crystal; space group; case; functional; remark; result; measured
cubic CdO (cadmium(II) oxide); Fm-3m; -; r²SCAN; -; cell volume per atom 13.2 Å³/atom; volume 12.94 Å³/atom (diffraction)
beta-trilithium nitride; -; -1.5% uniaxial strain along [1-100]; PET-MAD-S 1.6+D3(BJ) (machine-learned potential); -; "E_strain 0.938 meV atom⁻¹; σ_uniaxial (tensile > 0) -2.471 GPa"; -
orthorhombic NaNO2 (sodium nitrite); Imm2; -; GGA-PBEsol; without LO-TO splitting; highest Γ-point phonon frequency 1343 cm⁻¹; highest zone-centre phonon 1327 cm⁻¹ (powder, Raman)
trigonal Pt2Al3; P-3m1; -1.5% biaxial strain in the (0001) plane; MEAM (force field); -; cell volume per atom 15.9 Å³/atom; -
GaP (gallium(III) phosphide); -; -; GW (G₀W₀@PBE); -; calculated electronic band gap 2.10 eV; band gap 2.26 eV (approximate)
CaCN2; C2/m; -; PET-OMAD-S (machine-learned potential); -; cell volume per atom 14.3 Å³/atom; CaCN2 (R-3m): volume 14.54 Å³/atom (diffraction)
tetragonal TiHfCN; P4/mmm; -; GGA-PBEsol; -; formation energy -1.45 eV per atom; -
tetragonal YScIn2N4; I-4m2; -; PET-OMat-S (machine-learned potential); -; cell volume per atom 13.2 Å³/atom; -
trigonal InAuAgSn; P3m1; -; PET-MAD-S 1.6 (machine-learned potential); -; formation energy -0.09 eV per atom; -
tetragonal InGa2P3; I-4m2; -; LDA; -; cell volume per atom 21.2 Å³/atom; -
rhombohedral ordered Sc0.5Al0.5N; R-3m; -2.4% biaxial strain in the (0001) plane; AM05; -; "E_strain 21.38 meV atom⁻¹; average of the two in-plane principal stresses (tension taken as positive) -14.90 GPa"; -
orthorhombic ZnO (zinc(II) oxide); Cmc21; -; GGA-PBEsol; -; "a 3.237 Å; unit cell dimension b 5.607 Å; unit-cell edge length c 5.226 Å; D_calc 5.698 g/cm³; mean nearest-neighbour distance 1.973 Å; avg. distance from Zn to its 4 NNs 1.975 Å"; ZnO (hexagonal, P63mc): density 5.606 g/cm³ (293 K)
marcasite-type FeSe2; Pnnm; -; GGA-PBE; doubtful: it includes the strain energy of another functional's geometry; formation energy -0.34 eV per atom; formation enthalpy -108.7 kJ/mol (powder, 298.15 K, assessed thermochemical data)
B1 potassium hydride; -; -; PET-OMAD-S (machine-learned potential); -; "polycrystalline longitudinal sound velocity 4.338 km s⁻¹; aggregate shear-wave velocity V_S 2.670 km s⁻¹; elastic-constant Debye temperature T_D 312.9 K"; -
tetragonal YGaN2; P-4m2; on the lattice of InGaN2; HSE06; -; calculated minimum direct band gap 3.249 eV; -
zincblende boron monophosphide; -; -; GGA-PBE; without LO-TO splitting; highest Γ-point phonon frequency 800 cm⁻¹; highest zone-centre phonon 794 cm⁻¹ (zinc blende, 300 K, Raman scattering)
HgS; P63/mmc; -; revPBE; -; "DOS within ~0.2 eV of E_F 0.213 states/eV per atom; average Fermi velocity 4.241 10⁵ m/s"; -
wurtzite zinc(II) sulfide; P63mc; at 5 GPa; GGA-PBEsol; -; "a 3.711 Å; unit-cell edge length c 6.104 Å; D_calc 4.446 g/cm³; mean nearest-neighbour distance 2.278 Å; d_min(Zn–first shell) 2.278 Å; maximum first-shell bond length around zinc 2.279 Å"; ZnS (wurtzite 2H, P63mc) at ambient pressure: a = 3.82, c = 6.26 Å (synthetic), density 4.09 g/cm³ (X-ray density)
rhombohedral CsLaS2; R-3m; -; GGA-PBEsol; -; bulk modulus B 41 GPa; -
trigonal HfNbCN; P3m1; -; GGA-PBEsol; -; "ρ_0λ averaged over transport directions 24.94 10⁻¹⁶ Ω m²; ρλ perpendicular to the c-axis 36.91 10⁻¹⁶ Ω m²; ρλ along the c-axis 15.13 10⁻¹⁶ Ω m²; ν_H 0.260; polycrystalline longitudinal sound velocity 6.821 km s⁻¹; aggregate shear-wave velocity V_S 3.882 km s⁻¹"; -
rhombohedral KYS2; R-3m; on the lattice of KBiS2; GGA-PBEsol; -; calculated minimum direct band gap 2.970 eV; -
IrCuAl2; P-6m2; on the lattice of AgCuAl2; LDA; doubtful; average Fermi velocity 5.023 10⁵ m/s; -
B2NP; I-42d; +1.5% biaxial strain in the (110) plane, other dimensions held; vdW-DF-C09; -; hole effective mass (harmonic mean over directions) 0.629 m0; -
cubic ordered Cs0.75K0.25I; Pm-3m; -; PBEsol+D3; doubtful: it includes the strain energy of another functional's geometry; mixing enthalpy with respect to Fm-3m KI and Fm-3m CsI 20.58 meV atom⁻¹; -